monoclinic AsNb$_{2}$P in Pc, -1.5% biaxial strain parallel to (001) by PBE -> cell parameter a 4.751 angstrom, b-axis lattice constant 4.750 angstrom, c-axis length 6.341 angstrom, volumetric mass density 7.301 g/cm³, nearest-neighbor distance averaged over all atoms 2.552 angstrom, shortest As–neighbor distance in the first coordination shell 2.565 angstrom
trigonal N$_{2}$NbTa in P3m1, -1% strain applied along the [11-20] axis by PBEsol -> cell parameter a 2.951 angstrom, c-axis length 16.64 angstrom, volumetric mass density 12.06 g/cm³, nearest-neighbor distance averaged over all atoms 2.186 angstrom, shortest Ta–neighbor distance in the first coordination shell 2.183 angstrom, maximum first-shell Ta–neighbour separation r$_{max}$ 2.203 angstrom
orthorhombic GeO$_{6}$Si$_{2}$ in C222, +2% strain applied along the [010] axis by PBEsol -> cell parameter a 5.132 angstrom, b-axis lattice constant 9.226 angstrom, c-axis length 5.605 angstrom, volumetric mass density 2.813 g/cm³, nearest-neighbor distance averaged over all atoms 1.632 angstrom, shortest Ge–neighbor distance in the first coordination shell 1.736 angstrom
orthorhombic CrLi$_{4}$MoO$_{8}$ in Amm2, -1.6% strain applied along the [010] axis by PBEsol -> cell parameter a 6.297 angstrom, b-axis lattice constant 5.713 angstrom, c-axis length 8.602 angstrom, volumetric mass density 3.259 g/cm³, nearest-neighbor distance averaged over all atoms 1.784 angstrom, shortest O–neighbor distance in the first coordination shell 1.642 angstrom
TlAlAs2 in P4/mmm by PBEsol -> cell parameter a 3.522 angstrom, c-axis length 6.885 angstrom, volumetric mass density 7.412 g/cm³, nearest-neighbor distance averaged over all atoms 2.782 angstrom, shortest Al–neighbor distance in the first coordination shell 2.789 angstrom, maximum first-shell Al–neighbour separation r$_{max}$ 2.789 angstrom
SrCa3Si8 in C222 by r2SCAN -> cell parameter a 6.113 angstrom, b-axis lattice constant 13.56 angstrom, c-axis length 6.124 angstrom, volumetric mass density 2.830 g/cm³, nearest-neighbor distance averaged over all atoms 2.573 angstrom, shortest Sr–neighbor distance in the first coordination shell 3.149 angstrom
hexagonal O$_{2}$Si in P6$_{4}$22, +0.8% biaxial strain parallel to (0001) by PBEsol -> cell parameter a 5.127 angstrom, c-axis length 5.513 angstrom, volumetric mass density 2.385 g/cm³, nearest-neighbor distance averaged over all atoms 1.619 angstrom, shortest Si–neighbor distance in the first coordination shell 1.619 angstrom, maximum first-shell Si–neighbour separation r$_{max}$ 1.619 angstrom [lab value: unstrained O2Si (β-quartz, P6222): a = 5.01, c = 5.446 Å, density 2.53 g/cm³ (high-temperature phase)]
hexagonal BaGe$_{3}$O$_{9}$Sn in P-6c2, at 8 gigapascals by PBEsol -> cell parameter a 6.741 angstrom, c-axis length 10.17 angstrom, volumetric mass density 5.127 g/cm³, nearest-neighbor distance averaged over all atoms 1.816 angstrom, shortest Ba–neighbor distance in the first coordination shell 2.671 angstrom, maximum first-shell Ba–neighbour separation r$_{max}$ 2.671 angstrom [lab value: BaGe3O9Sn (P-6c2) at ambient pressure: a = 6.894, c = 10.233 Å (diffraction)]
tetragonal O$_{6}$Sr$_{2}$TiZr in P4/mmm, at 1.5 gigapascals by PBEsol -> cell parameter a 4.021 angstrom, c-axis length 7.974 angstrom, volumetric mass density 5.286 g/cm³, nearest-neighbor distance averaged over all atoms 2.126 angstrom, shortest Sr–neighbor distance in the first coordination shell 2.754 angstrom, maximum first-shell Sr–neighbour separation r$_{max}$ 2.910 angstrom
monoclinic GeO$_{8}$Si$_{3}$ in C2, -0.8% biaxial strain parallel to (100) by PBEsol -> cell parameter a 7.119 angstrom, b-axis lattice constant 7.053 angstrom, c-axis length 6.954 angstrom, volumetric mass density 2.710 g/cm³, nearest-neighbor distance averaged over all atoms 1.634 angstrom, shortest Ge–neighbor distance in the first coordination shell 1.741 angstrom
trigonal LaO$_{3}$Sc in P3m1 by PBE -> cell parameter a 3.712 angstrom, c-axis length 5.955 angstrom, volumetric mass density 5.419 g/cm³, nearest-neighbor distance averaged over all atoms 2.194 angstrom [lab value: LaO3Sc (perovskite, Pnma): density 5.786 g/cm³ (from unit-cell volume)]
orthorhombic AlB$_{3}$N$_{4}$ in Pmm2, at 4 gigapascals by PBE+D3(BJ) -> cell parameter a 2.625 angstrom, b-axis lattice constant 6.107 angstrom, c-axis length 4.690 angstrom, volumetric mass density 2.550 g/cm³, nearest-neighbor distance averaged over all atoms 1.493 angstrom, shortest B–neighbor distance in the first coordination shell 1.360 angstrom